Simulation summary

CO2 phase III, +2.25% biaxial strain in the (010) plane by DD-RSH-CAM => calculated bandgap energy 12.49 eV
Ta5WCo6 in Immm by r2SCAN+rVV10 (remark: doubtful: a missing or small moment may come from starting with too little spin, or none) => V/N 13.7 Å³/atom
HfCr2In in P4/mmm by AM05 (remark: not the ground state; doubtful) => DOS near EF (about ±0.2 eV) 0.933 states/eV per atom, Fermi-surface average of vF 2.417 10⁵ m/s, spin polarization ratio near the Fermi energy -37.87 %
BaAg2HfTeS2Se in P1 by DFT (PBEsol) (remark: doubtful) => hole eff. mass (directional harmonic avg.) 0.658 m_e
Al8C2S7O in Cm, +0.75% biaxial strain in the (010) plane by DFT (PBEsol) => V/N 18.5 Å³/atom
CrCoPt6 in P4mm by PET-OMat-S (machine-learned potential) => bulk modulus B0 200 GPa
Ba7Y3O2 in Cmmm, on the lattice of Ba7In3O2 by DFT (PBEsol) => DOS near EF (about ±0.4 eV) 1.361 states/eV per atom, Hill shear modulus 16.00 GPa, Young's modulus E in the Hill approximation 40.74 GPa, Poisson's ratio (Voigt–Reuss–Hill average) 0.273, longitudinal acoustic velocity (polycrystalline average) 3.061 km s⁻¹, polycrystalline shear wave velocity 1.710 km s⁻¹
CaCrF6 in R-3 by HSE06 hybrid DFT (remark: doubtful: it relaxed to a cell whose proportions differ from the given one's by over 8%) => net magnetic moment μ 0.25 μB/atom
Ag2ZnSiSe2Te2 in C2, -1% uniaxial strain along [100] by r2SCAN meta-GGA => calculated bandgap energy 0.71 eV
BaCdCu2P2 in P-3m1 by r2SCAN meta-GGA => calculated bandgap energy 0.00 eV
Ti3Cu in Pm-3m, -0.5% biaxial strain in the (110) plane by EAM (force field) => V/N 16.3 Å³/atom [experimental value: unstrained Ti3Cu (P4/mmm): volume 15.53 Å³/atom (diffraction)]
Mn5B6 in Cmmm, spins ferromagnetic by HSE06 hybrid DFT => DOS near EF (about ±0.4 eV) 0.240 states/eV per atom, spin polarization ratio near the Fermi energy -9.54 %, largest single-site spin moment (m_max) 3.398 μ_B